In the lab, C (diamond, Fd-3m) shows a band gap of 5.45 eV (undoped). According to GW (G0W0 from PBE), C (carbon) (space group Ia$\bar{3}$, #206) has a theoretical band gap of 3.69 eV.

Experiment gives Ta2O5 (phase not stated) a band gap of 3.85 eV (crystalline). At the RPBE level, Ta2O5 (space group I4/mmm) shows a theoretical band gap of 1.61 eV.

Experimentally, Ga0.25Al0.75As (alloy, F-43m) has a band gap of 2.0 eV (300 K, indirect, Schottky barrier photoresponse). According to GW (G0W0 from PBE), GaAl$_3$As$_4$ (space group Amm2, #38) has a theoretical band gap of 1.92 eV.

According to GFN1-xTB (tight binding), hexagonal-diamond Ge (space group P63/mmc) (+3.6% biaxial strain in the (10-10) plane) has a theoretical band gap of 0.00 eV.

According to GFN1-xTB (tight binding), GeSi$_5$C$_6$ (space group P3m1, #156) has a theoretical band gap of 2.38 eV.

At the DFT (LDA) level, HfZr$_4$O$_{10}$ (space group I4/m, #87) ((100)-plane biaxial strain: +1.5%, cell clamped out of plane) shows a theoretical band gap of 3.02 eV.

Experimentally, GeSe (Pnma) has a band gap of 1.16 eV (orthorhombic). According to rev-vdW-DF2, alpha-germanium monoselenide has a theoretical band gap of 0.61 eV.

At the LAK level, GaAlAsSb (space group R3m) (+0.5% uniaxial strain along [0001]) shows a theoretical band gap of 0.97 eV.

Measurements on SrSnO3 (Pnma) find an optical gap of 3.88 eV (298 K, direct allowed transition, undoped, UV-visible absorption). At the DFT-PBE level, SrSnO3 (space group Pm-3m) (on the lattice of SrRuO3) shows a theoretical band gap of 2.43 eV.

According to r²SCAN+rVV10, TiMoTe4 (space group P-6m2) (+3% biaxial strain in the (0001) plane) has a theoretical band gap of 0.00 eV.

According to hybrid DFT (HSE06), YInGa$_2$O$_6$ (space group P$\bar{3}$m1, #164) (same cell size and shape as ScInGa$_2$O$_6$) has a theoretical band gap of 4.02 eV.

According to HSE06@PBE, ZrSn$_4$S$_8$Se$_2$ (space group P3m1, #156) ((0001) biaxial strain, ε = +1.5%) has a theoretical band gap of 1.54 eV.

In the lab, GaAlO3 (alloy, R-3c) shows a band gap of 6.45 eV (film, XPS energy-loss onset). According to GW (G0W0 from PBE), GaAlO3 (space group R3c) (-3% uniaxial strain along [0001]) has a theoretical band gap of 5.77 eV.

At the revTPSS level, TaNbS3Se (space group P3m1) (+1.6% biaxial strain in the (0001) plane, other dimensions held) shows a theoretical band gap of 0.00 eV.

As measured, unstrained TiO2 (phase not stated) has a band gap of 3.05 eV (at T above 800 K). At the HSE03 level, TiO$_2$ (titania) (space group Pnma, #62) (sheared by +0.75% between the [100] and [010] axes) shows a theoretical band gap of 4.53 eV.

According to HSE03, Al$_4$P$_3$As (space group R3m, #160) (sheared by +6.75% between the [1$\bar{1}$00] and [0001] axes) has a theoretical band gap of 1.63 eV.

At the DFT (r2SCAN) level, Pb3Si5 (space group P3m1) shows a theoretical band gap of 0.00 eV.

In experiments on unstrained AgBiSe2 (P-3m1), the band gap is 0.6 eV (at an unstated temperature). At the DFT-PBE level, rhombohedral silver bismuth selenide ((10$\bar{1}$0) biaxial strain, ε = -0.8%) (remark: doubtful: the gap is so narrow that the bands may be crossed or inverted) shows a theoretical band gap of 0.11 eV.

At the GW (G0W0 from PBE) level, HfZrS$_3$Se (space group P3m1, #156) ((0001)-plane biaxial strain: +3.6%, cell clamped out of plane) shows a theoretical band gap of 1.56 eV.

As measured, unstrained LaAlO3 (perovskite, R-3c) has a band gap of 5.6 eV. At the DFT-PBEsol level, cubic perovskite lanthanum aluminum oxide ([110] axis strained uniaxially by -3%) shows a theoretical band gap of 3.12 eV.

According to DFT (LDA), Al4P2AsSb (space group Pmm2) (-2% uniaxial strain along [010]) has a theoretical band gap of 0.43 eV.

According to DFT-PBE, BaSrHf2S6 (space group P-6m2) (remark: doubtful: the gap is so narrow that the bands may be crossed or inverted) has a theoretical band gap of 0.09 eV.

According to LAK, WMoSi$_4$ (space group Cmme, #67) has a theoretical band gap of 0.00 eV.

In experiments on unstrained SiC (3C, F-43m), the band gap is 2.39 eV. At the DFT-PBE level, 3C-SiC (space group F-43m) (+2% biaxial strain in the (111) plane, other dimensions held) shows a theoretical band gap of 1.30 eV.

As measured, MgZn2O3 (alloy, P63mc) has a band gap of 3.99 eV (film, optical transmission). At the DFT-PBEsol level, MgZn$_2$O$_3$ (space group Imm2, #44) (sheared by +3.6% between the [001] and [100] axes) shows a theoretical band gap of 1.50 eV.

According to optB86b-vdW, HfZrN$_2$ (space group P3m1, #156) has a theoretical band gap of 0.00 eV.

At the DFT-PBE level, Sn$_5$SSe$_2$Te$_2$ (space group Cm, #8) (same cell size and shape as Ge$_5$SSe$_2$Te$_2$) shows a theoretical band gap of 0.00 eV.

At the DFT-PBE level, GaSc$_4$Al$_2$N$_7$ (space group I4mm, #107) shows a theoretical band gap of 0.31 eV.

At the DFT-PBEsol level, a sheet of BiSbSeTe2 shows a theoretical band gap of 0.66 eV.

At the DFT-PBE level, PdPtS$_2$ (space group Pmmm, #47) (Pmmm configuration, 33% heteroatomic pairs) shows a theoretical band gap of 0.00 eV.

At the HSEsol level, Au$_6$AsPO$_8$ (space group P23, #195) shows a theoretical band gap of 0.00 eV.

At the DFT-PBEsol level, PdNi$_6$Al (space group P4/mmm, #123) ((001)-plane biaxial strain: +1.6%, cell clamped out of plane) shows a theoretical band gap of 0.00 eV.